formula & symmetry & system & measured & method & remark & result \\
\hline
MnBi2Te4 & - & sheet & - & HSE06 & - & highest spin moment of any atom 4.431 Bohr magnetons \\
hexagonal CsMnI$_{3}$ & P6$_{3}$/mmc & - & ordered moment 3.7 μB (powder, for Mn, neutron diffraction) & GGA-PBE & - & highest spin moment of any atom 4.224 Bohr magnetons \\
tetragonal Ba$_{2}$FeNbO$_{6}$ & I4/mmm & - & - & WC & - & highest spin moment of any atom 3.877 Bohr magnetons; relative energy vs. the P4/mmm ordering with 33% heteroatomic pairs -11.28 meV atom⁻¹ \\
VS$_{2}$ & - & two-dimensional structure, lattice fixed to that of NbS$_{2}$ & - & LDA & - & highest spin moment of any atom 0.796 Bohr magnetons \\
orthorhombic Gd$_{2}$LaNi$_{4}$P$_{4}$ & Immm & - & - & PBE+U & - & highest spin moment of any atom 6.900 Bohr magnetons \\
tetragonal RbCrF$_{4}$ & P4/mbm & - & - & PBE+U & - & highest spin moment of any atom 2.900 Bohr magnetons \\
monoclinic H$_{4}$CuO$_{2}$Cl$_{2}$ & C2/m & - & - & PBE+U & not the ground state & highest spin moment of any atom 0.692 Bohr magnetons \\
trigonal EuAl$_{2}$Si$_{2}$ & P$\bar{3}$m1 & +0.5% [0001] uniaxial strain & - & r²SCAN & - & highest spin moment of any atom 6.465 Bohr magnetons \\
monoclinic NaFe$_{3}$O$_{2}$F$_{6}$ & P2$_{1}$/c & - & - & r²SCAN & - & highest spin moment of any atom 4.180 Bohr magnetons \\
tetragonal LuCo$_{4}$B$_{4}$ & P4$_{2}$/nmc & - & - & GGA-PBE & - & highest spin moment of any atom 0.000 Bohr magnetons \\
tetragonal La$_{2}$Mn$_{9}$Ru$_{5}$ & I$\bar{4}$2m & - & - & GGA-PBE & - & highest spin moment of any atom 3.580 Bohr magnetons \\
orthorhombic Tl$_{5}$CrF$_{9}$ & Pmc2$_{1}$ & - & - & PBE+U & - & highest spin moment of any atom 2.060 Bohr magnetons \\
orthorhombic FeSnF$_{4}$ & Cmmm & - & - & revPBE & - & highest spin moment of any atom 3.696 Bohr magnetons \\
orthorhombic NaCrF$_{3}$ & Cmcm & - & - & r²SCAN & - & highest spin moment of any atom 3.693 Bohr magnetons \\
VSnS4 & P-3m1 & - & - & LDA & - & highest spin moment of any atom 0.985 Bohr magnetons \\
rhombohedral FeBr$_{3}$ & R$\bar{3}$ & +2.4% equibiaxial strain in (0001) & unstrained FeBr3 (R-3): ordered moment 4.9 μB (single crystal, for Fe, 4.8 K, single-crystal neutron diffraction) & rVV10 & - & highest spin moment of any atom 3.602 Bohr magnetons; total energy per atom referenced to zero strain 4.835 meV atom⁻¹; average in-plane normal stress (+ tensile, − compressive) 1.158 GPa \\
orthorhombic Cu$_{2}$CoSnS$_{4}$ & Fmm2 & +1% [001] uniaxial strain & - & PBE+U & - & highest spin moment of any atom 2.399 Bohr magnetons \\
rhombohedral PtCrO$_{3}$ & R$\bar{3}$ & - & - & r²SCAN & - & highest spin moment of any atom 2.970 Bohr magnetons \\
tetragonal SrTlCr$_{2}$F$_{11}$ & I4/m & - & - & r²SCAN & - & highest spin moment of any atom 2.880 Bohr magnetons \\
monoclinic MnBr$_{2}$ & C2/m & (001) plane strained biaxially by +1.6%, remaining dimensions unchanged & unstrained MnBr2 (CdI2 type, P-3m1): ordered moment 5 μB (for Mn) & LDA+U & - & highest spin moment of any atom 4.568 Bohr magnetons \\
hexagonal Sc$_{2}$Co$_{2}$N$_{3}$Cl$_{3}$ & P$\bar{6}$m2 & - & - & HSEsol & not the ground state & highest spin moment of any atom 2.489 Bohr magnetons \\
CoAgAl2 & P4/mmm & - & - & GGA-PBEsol & doubtful & highest spin moment of any atom 0.534 Bohr magnetons \\
hexagonal Eu$_{2}$Ni$_{12}$As$_{4}$P$_{3}$ & P$\bar{6}$ & - & - & PBE+U & - & highest spin moment of any atom 6.670 Bohr magnetons \\
Sr5Ti4CrO15 & Cmmm & - & - & r²SCAN & - & highest spin moment of any atom 2.080 Bohr magnetons \\
orthorhombic CrAs & Pnma & - & ordered moment 1.67 μB (MnP type, for Cr, double-helix order) & LDA & - & highest spin moment of any atom 1.556 Bohr magnetons \\
monoclinic Li$_{3}$V$_{2}$SbO$_{6}$ & C2/m & - & - & GGA-PBE & - & highest spin moment of any atom 1.599 Bohr magnetons \\
monoclinic Li$_{5}$FeSi$_{2}$O$_{8}$ & C2 & - & - & r²SCAN & - & highest spin moment of any atom 4.050 Bohr magnetons \\
NiSiSb & Pbca & - & - & GGA-PBE & - & highest spin moment of any atom 0.000 Bohr magnetons \\
hexagonal Co$_{3}$MnSiO$_{7}$ & P6$_{3}$ & - & - & r²SCAN & - & highest spin moment of any atom 2.730 Bohr magnetons \\
Gd2Ru3Ga9 & Cmcm & - & - & PBE+U & - & highest spin moment of any atom 6.930 Bohr magnetons \\
rhombohedral LaNdH$_{6}$ & R$\bar{3}$m & - & - & LDA & - & highest spin moment of any atom 3.146 Bohr magnetons \\
cubic Co & Fd$\bar{3}$m & - & Co (phase not stated): ordered moment 1.71 μB (for Co, spin moment, 3d plus 4s, neutron diffraction) & LDA & - & highest spin moment of any atom 1.648 Bohr magnetons; energy with respect to the hexagonal close-packed structure 256.4 meV atom⁻¹ \\